Computed values

TaCo5Al4 [P4/mmm] by MACE-MPA-0 (machine-learned potential) -> incompressibility 193 GPa
spinel magnesium scandium selenide, neutral Mg self-interstitial, 28-atom host supercell by DFT (PBEsol) (remark: doubtful: the moment doesn't fit the electron count, so bands are partly filled on this k-mesh) -> theoretical largest Eg near the Fermi energy 1.058 eV, theoretical E_gap (HOMO-LUMO) 0.000 eV [measured: MgSc2Se4 (Fd-3m): optical gap 2.3 eV (a weak edge, below a stronger one near 2.8 eV, at 295 K, from a Tauc plot of absorption, on a powder)]
GeHfO8Ti2(010) surface [Immm, #71], thickness t = 9.7 Å by hybrid DFT (HSE06) -> theoretical band gap 3.1 eV
ClHOSr(11-20) surface [P63mc, #186], thickness t = 10.3 Å by r²SCAN+D4 -> theoretical lowest direct bandgap 4.999 eV
Sn2SiGe [P63mc] by DFT (LDA) (remark: doubtful: it includes the strain energy of another functional's geometry) -> enthalpy of mixing ΔH_mix from the P63/mmc end members SnGe and SnSi 4.982 meV/atom
CGa2Mn2Sc2(100) surface [C2/m, #12], thickness t = 4.3 Å by hybrid DFT (HSE06) -> theoretical band gap 0.0 eV
MgCd3Se4 [P-43m] by DFT (r2SCAN) -> E_f -0.9 eV atom⁻¹
Mn2S6Ti [P-3m1, #164], P atom occupying a S lattice site (site 2 of 3), 1 of 24 replaced by PBEsol+DMFT -> maximum PM-phase persistent d-shell moment 3.025 μ_B, max. instantaneous d moment 3.281 μ_B
zinc-blende aluminum phosphide [F-43m, #216], Pd atom occupying an Al lattice site, 1 of 27 replaced by PET-OMat-S (machine-learned potential) -> energy of substitution 2.5 eV
CuIr2Ni [Pmm2, #25] by TM -> theoretical band gap 0.0 eV
Al5In2Sb7 [I-4m2, #119], Si atom occupying an Al lattice site (site 3 of 3), 1 of 10 replaced by hybrid DFT (HSE06) (remark: doubtful: it includes the strain energy of another functional's geometry) -> energy of substitution 1.9 eV
CrO3Sr2 [Immm, #71] by hybrid DFT (HSE06) -> largest single-site spin moment (m_max) 3.495 μ_B